Simulation summary

tetragonal Eu1 Se2 (space group I4/mcm); r2SCAN; heat of formation -1.56 eV/atom
monoclinic B3 Ba6 S12 Sb1 (space group P21/c); PBEsol; heat of formation -1.45 eV/atom
B20 MnSi; r²SCANh; heat of formation -0.12 eV/atom [measured: formation enthalpy -60.7 kJ/mol (298 K)]
alpha-BeCl2; PBEsol; heat of formation -1.48 eV/atom [measured: formation enthalpy -490 kJ/mol (powder, 298 K, reaction calorimetry)]
cubic Laves phase NdIr2; RPBE; heat of formation -0.68 eV/atom [measured: formation enthalpy -203 kJ/mol (give or take 0.016, by direct synthesis calorimetry)]
monoclinic Ce1 Cl1 O4 W1 (space group Pc); HSE06; heat of formation -2.71 eV/atom
rock-salt CsH (space group Fm-3m); BLYP; heat of formation -0.20 eV/atom [measured: formation enthalpy -54.2 kJ/mol (at 298 K, from a table of recommended values)]
orthorhombic Ca1 Ga2 O4 (space group Pna21); r²SCAN+D4; heat of formation -2.49 eV/atom
orthorhombic Lu1 Ni1 Si3 (space group Cmmm); LDA; heat of formation -0.76 eV/atom
NaCl-type SrTe; vdW-DF2; heat of formation -1.87 eV/atom
monoclinic Bi4 Pb7 Se13 (space group C2/m); r²SCAN0; heat of formation -0.57 eV/atom
Pt2Si (space group I4/mmm); r2SCAN; heat of formation -0.77 eV/atom [measured: formation enthalpy -190 kJ/mol (298.15 K, calorimetry)]
pyrite FeS2 (space group Pa-3); r²SCAN-L; heat of formation -0.55 eV/atom [measured: formation enthalpy -178.2 kJ/mol (pyrite, 298 K)]
6H-perovskite Ba3ZnSb2O9; HSE06+D3; heat of formation -2.28 eV/atom
monoclinic Ba(IO3)2·H2O (space group C2/c); r²SCAN, corrected for spin-orbit coupling; heat of formation -1.10 eV/atom [measured: formation enthalpy -1337 kJ/mol for Ba(IO3)2(H2O) (monoclinic, 298 K)]
scheelite-type SrMoO4 (space group I41/a); revPBE+D3; heat of formation -2.50 eV/atom [measured: formation enthalpy -1544 kJ/mol, or -2.667 eV/atom]